Simulation summary

At the B3LYP level, KCu3S2 (space group C2/m, monoclinic) (with r2SCAN cell and atomic positions) shows a theoretical band gap of 1.89 eV. Experimentally, KCu3S2 (C2/m) has a band gap of 1.46 eV (powder, UV-vis absorption). According to HSEsol, LiEuPSe4 (space group Ama2) has a theoretical band gap of 1.48 eV. Experiment gives it an optical gap of 2.0 eV (at an unstated temperature). According to HISS, AgBiP2Se6 (space group R-3, rhombohedral) (r2SCAN+rVV10 optimized structure) has a theoretical band gap of 2.35 eV. Experimentally, it has a band gap of 1.6 eV (an indirect gap, at 20 K, by optical transmission, on a thin flake). According to HSE06+D3, ICl (space group P21/c, monoclinic) has a theoretical band gap of 2.84 eV. According to optB88-vdW, SrSn2Se4 (space group Fdd2, orthorhombic) has a theoretical band gap of 1.01 eV. According to B3LYP, CaI2 (space group P-3m1) (on the r2SCAN+rVV10 structure) (remark: it relaxed far from the starting structure) has a theoretical band gap of 4.94 eV. In experiments on it, the band gap is 6.0 eV. According to r2SCAN+U, spinel NiCr2O4 (space group Fd-3m, cubic) has a theoretical band gap of 2.33 eV. In the lab, NiCr2O4 (Fd-3m) shows an optical gap of 1.8 eV (spinel, ceramic, 298 K, UV-Vis absorption). At the HISS level, BaAl4Se7 (space group Pc, monoclinic) (r2SCAN+rVV10 optimized structure) shows a theoretical band gap of 3.74 eV. At the r2SCAN0 level, CsCdInTe3 (space group C2/c, monoclinic) shows a theoretical band gap of 2.99 eV. Experiment gives CsCdInTe3 (C2/c) a band gap of 1.78 eV (monoclinic). According to MS2, alpha-GaN has a theoretical band gap of 1.86 eV. Measurements on it find a band gap of 3.4 eV (bulk). At the AM05 level, TlAgTe2 (space group I-4m2, tetragonal) shows a theoretical band gap of 0.00 eV. When TlAgTe2 (phase not stated) is measured, the band gap is 0.6 eV. At the HSEsol level, Cs2CuNbSe4 (space group Fddd, orthorhombic) shows a theoretical band gap of 2.57 eV. According to GLLB-SC, bromargyrite (AgBr) (with r2SCAN cell and atomic positions) has a theoretical band gap of 1.85 eV. As measured, AgBr (Fm-3m) has a band gap of 2.5 eV (powder, UV-vis diffuse reflectance). According to r2SCAN+D4, hashemite (BaCrO4) has a theoretical band gap of 3.24 eV. In the lab, it shows a band gap of 2.63 eV. At the PBE0 level, pyromorphite (Pb5(PO4)3Cl) shows a theoretical band gap of 5.35 eV. According to BLYP, LaRhO3 (space group Pnma) has a theoretical band gap of 0.54 eV. In experiments on LaRhO3 (Pnma), the band gap is 1.35 eV. At the HSEsol level, TlPbI3 (space group Cmcm, orthorhombic) shows a theoretical band gap of 2.68 eV. Experimentally, it has a band gap of 2.25 eV (single crystal). According to G0W0 from r2SCAN with spin-orbit coupling, FeI2 (space group P-3m1, trigonal) (using the Hubbard-U-corrected r2SCAN-rVV10 structure) has a theoretical band gap of 1.39 eV. At the DFT-HSE06 level, B3 BeTe (with r2SCAN cell and atomic positions) shows a theoretical band gap of 2.68 eV. In the lab, it shows a band gap of 2.7 eV (zincblende). According to DFT-PBEsol, hexagonal LaBr3 (space group P63/m) has a theoretical band gap of 3.14 eV. Experiment gives it a band gap of 5.3 eV. According to r2SCAN, corrected for spin-orbit coupling, KGaSnSe4 (space group I222) has a theoretical band gap of 2.09 eV. When KGaSnSe4 (γ, cubic, Pa-3) is measured, the band gap is 2.1 eV. At the PBE0 level, Rb5Li6B11O22 (space group C2, monoclinic) shows a theoretical band gap of 6.76 eV. At the G0W0 from PBE level, rhombohedral BiI3 (space group R-3) (on the r2SCAN+rVV10 structure) shows a theoretical band gap of 3.37 eV. Measurements on it find a band gap of 1.67 eV. According to HISS, tetragonal CsAuCl3 perovskite (space group I4/mmm, tetragonal) (r2SCAN+rVV10 optimized structure) has a theoretical band gap of 1.25 eV. At the rVV10 level, chalcopyrite AgGaS2 shows a theoretical band gap of 0.72 eV. In the lab, it shows a band gap of 2.73 eV. At the r2SCAN0 level, 2H-WSe2 (space group P63/mmc) shows a theoretical band gap of 2.52 eV. Experiment gives it a band gap of 1.16 eV (single crystal, indirect, photocurrent spectroscopy). At the B3LYP level, KBH4 (space group P42/nmc) shows a theoretical band gap of 7.89 eV. At the r2SCANh level, In(OH)3 (space group R-3, rhombohedral) (with r2SCAN cell and atomic positions) shows a theoretical band gap of 4.43 eV. As measured, In(OH)3 (cubic, Im-3) has a band gap of 4.99 eV (powder, UV-vis diffuse reflectance). At the CAM-B3LYP level, Li3N (space group P6/mmm, hexagonal) (with r2SCAN cell and atomic positions) shows a theoretical band gap of 5.01 eV. Measurements on it find a band gap of 2.18 eV (hexagonal alpha-Li3N, single crystal, optical measurement). According to DFT-HSE06, fangite (Tl3AsS4) has a theoretical band gap of 2.71 eV. When it is measured, the band gap is 1.8 eV. According to an optimally tuned hybrid, tetragonal NdVO4 (with r2SCAN cell and atomic positions) (remark: 4f levels left out) has a theoretical band gap of 5.20 eV. When NdVO4 (I41/amd) is measured, the optical gap is 3.72 eV (zircon, single crystal, 298 K, UV-vis absorption). At the evGW0 level, LiSrAl3N4 (space group P-1) (on the r2SCAN structure) shows a theoretical band gap of 4.95 eV. When it is measured, the optical gap is 4.7 eV.